Calculations on SrKCl3 (P4/mbm) with DFT (PBE) yield a bulk modulus of 21 GPa. Calculations on 1T-hafnium disulfide with PBE+D3(BJ) yield a bulk modulus of 39 GPa. Experimentally, HfS2 (P-3m1) has a bulk modulus of 31.9 GPa. With DFT (PBE), we obtain for 2H-gallium antimonide (on the lattice of AlSb) a bulk modulus of 43 GPa. Experimentally, unstrained GaSb (zincblende, F-43m) has a bulk modulus of 56.3 GPa. Calculations on Ga3NPAs (P3m1) with PET-OMat-S (machine-learned potential) yield a bulk modulus of 80 GPa. Calculations on InSbS2 (R-3m) with PET-OMAD-S (machine-learned potential) yield a bulk modulus of 51 GPa. With EAM (force field), we obtain for Al11W2Ti3 (P4mm) a bulk modulus of 78 GPa. Calculations on ordered Ga0.5Al0.5Sb (P3m1) with PET-MAD-S 1.6 (machine-learned potential) yield a bulk modulus of 51 GPa. With SevenNet-l3i5 (machine-learned potential), we obtain for VZrC2 (P4/mmm) a bulk modulus of 234 GPa. Calculations on AlCu2Ti (P4/mmm) with DFT (r2SCAN) yield a bulk modulus of 140 GPa. With ADP (force field), we obtain for Nb5Zr (P2/m) a bulk modulus of 117 GPa. Calculations on AlGaSrTe4 (I222) with MACE-MPA-0 (machine-learned potential) yield a bulk modulus of 24 GPa. Calculations on Mo2W2S7Te (P3m1) with PBE+D3(BJ) yield a bulk modulus of 63 GPa. Calculations on Pt2CoFe2Mn (P2/m) with PET-OMat-S (machine-learned potential) yield a bulk modulus of 188 GPa. Calculations on CsCl-type RuSi (Pm-3m) (on the lattice of RuAl) with BLYP yield a bulk modulus of 161 GPa. Calculations on PbHfSr2O6 (Fm-3m) with DFT (PBEsol) yield a bulk modulus of 150 GPa. Calculations on Ti2SnBa3O9 (Cmm2) with SevenNet-0+D3(BJ) (machine-learned potential) yield a bulk modulus of 130 GPa. Calculations on hcp Al (P63/mmc) with DFT (PBEsol) yield a bulk modulus of 80 GPa. Experimentally, Al (Fm-3m) has a bulk modulus of 75 GPa (293 K). Calculations on CuKO (I4/mmm) with PET-OMAD-S (machine-learned potential) yield a bulk modulus of 35 GPa. Calculations on InAl3Se6 (Cm) with MACE-MPA-0 (machine-learned potential) yield a bulk modulus of 52 GPa. Calculations on IrWO4 (Pmmm) with MACE-MPA-0 (machine-learned potential) (remark: doubtful: it relaxed to a cell whose proportions differ from the given one's by over 8%) yield a bulk modulus of 211 GPa. Calculations on B2 rhodium aluminide (Pm-3m) with DFT-LDA yield a bulk modulus of 222 GPa. Calculations on GeSSe (P3m1) with PBE+D3(BJ) yield a bulk modulus of 39 GPa. Calculations on Li2VSe2 (I222) with PET-OMat-S (machine-learned potential) yield a bulk modulus of 28 GPa. Calculations on Mg7Li (P-6m2) with DFT (r2SCAN) yield a bulk modulus of 36 GPa. With MACE-MPA-0 (machine-learned potential), we obtain for La2ZrTiO7 (Cmc21) a bulk modulus of 116 GPa. With r2SCAN+D3(BJ), we obtain for Janus SnSSe (P3m1) a bulk modulus of 34 GPa. With MACE-MPA-0 (machine-learned potential), we obtain for AlGa2ScO6 (R3) a bulk modulus of 191 GPa. Calculations on InSc5Y2N8 (P4/mmm) with DFT (r2SCAN) yield a bulk modulus of 195 GPa. With DFT (PBE), we obtain for Nb (niobium) a bulk modulus of 167 GPa. As measured, it has a bulk modulus of 170 GPa. With SevenNet-l3i5+D3(BJ) (machine-learned potential), we obtain for Ga3InSe3S (P3m1) a bulk modulus of 36 GPa. Calculations on CSi3 (R-3m) with DFT-LDA yield a bulk modulus of 131 GPa. Calculations on Al2InScO6 (R3) with MACE-MPA-0 (machine-learned potential) yield a bulk modulus of 190 GPa.